DFT results

- CuAl2-type Zr₂Ni: PET-OMAD-S (machine-learned potential) atomic volume 17.7 Å³ per atom [experiment: volume = 18.32 Å³/atom (diffraction)]
- reidite (zirconium silicate) in I4₁/a, neutral silicon antisite on the zirconium site, 24-atom supercell, elemental reference states: PBEsol E_form 6.09 eV
- beta-manganese monoboride(0 0 1), film 6.1 angstroms in thickness: r2SCAN (remark: doubtful) WF 4.60 eV
- Hf₂TiC₃ in P3̄m1: PET-OMat-S (machine-learned potential) G_VRH 163.6 GPa, E_Hill 397.3 GPa, elastic stiffness c11 448.7 GPa, elastic stiffness c12 123.6 GPa, elastic stiffness c13 127.4 GPa, elastic stiffness c33 433.4 GPa
- GaAl₂P₂N(1 0 0) in Imm2, film 9.0 angstroms in thickness: PBEsol valence band maximum below the vacuum level 5.21 eV
- GeSi3O8 in Cmmm: PBEsol+D3(BJ) formation energy -2.57 eV per atom
- BaSr₂Ti₃O₉ in P3̄m1, neutral titanium-site vacancy (site 1 of 2), supercell of 30 atoms: HSE06 (remark: doubtful) theoretical widest gap in the density of states around E_F 1.237 eV
- C₃Si(112̄0) in R3m, film 8.5 angstroms in thickness: PW91 WF 4.86 eV